Computed values

DFT-LDA run on Au2 Ba1 (P6/mmm, No. 191), neutral barium monovacancy, cell size N_atoms = 36 finished: density of states within about 0.4 eV of the Fermi level = 0.280 states/eV per atom
PBEsol+D3 run on As1 Li2 P1 Zn2 (P-4m2, No. 115) finished: highest zone-centre vibration of the computed cell = 419.4 cm⁻¹, energy of mixing from LiZnP and LiZnAs in the F-43m structure = 4.508 meV/atom
DFT (PBEsol) run on Li2CO3 (C2/m) (remark: doubtful: it includes the strain energy of another functional's geometry) finished: formation energy = -1.87 eV/atom; vs measured: Li2CO3 (C2/c): formation enthalpy = -1200 kJ/mol (thermochemical compilation)
r2SCAN+D3(BJ)-ATM run on C1 Hf1 N1 Nb1 (R3m, No. 160), substitutional zirconium on the hafnium site, 7.69% Zr doping finished: density of states within about 0.4 eV of the Fermi level = 0.306 states/eV per atom
DFT (PBEsol) run on (0 1 0) Se2 Ti9 surface (Pbam, No. 55), 7.7-Å-thick slab finished: mean distance to the nearest neighbour = 2.653 Å, distance between the film's outermost nuclei = 6.173 Å, shortest distance between two atoms = 2.605 Å
DFT-LDA run on Ca1 Pt4 Sc1 (F-43m, No. 216), substitutional strontium on the calcium site, 1 in every 4 substituted finished: density of states within about 0.4 eV of the Fermi level = 0.661 states/eV per atom
HSE06@PBE run on Mo1 Te4 W1 (Cm, No. 8), free-standing 2D crystal, 1 layer thick finished: calculated band gap = 1.63 eV
SevenNet-0 (machine-learned potential) run on Ir3 Ni3 Pd2 Si4 (Pm, No. 6) finished: volume = 13.2 Å³/atom
DFT (PBE) run on (0 1 0) Cd3 Mg1 O4 surface (Cm, No. 8), 7.1-Å-thick slab finished: ionization energy = 5.83 eV
DFT (PBEsol) run on Al1 As2 Ga3 N2 (Cmm2, No. 35), neutral nitrogen antisite on the arsenic site, cell size N_atoms = 32 finished: mean outward shift of the defect site's first shell of neighbours = -0.357 Å, largest shift of a host atom = 0.395 Å
PET-OMAD-S (machine-learned potential) run on Ge1 O8 Si2 W1 (I-42m, No. 121) (remark: doubtful: it includes the strain energy of another functional's geometry) finished: energy of mixing from SiGeO4 and SiWO4 in the P-4m2 structure = 21.38 meV/atom
DFT (PBE) run on Mo1 N2 W1 (P3m1, No. 156), substitutional niobium on the tungsten site (site 2 of 2), 1 in every 8 substituted finished: density of states within about 0.4 eV of the Fermi level = 0.415 states/eV per atom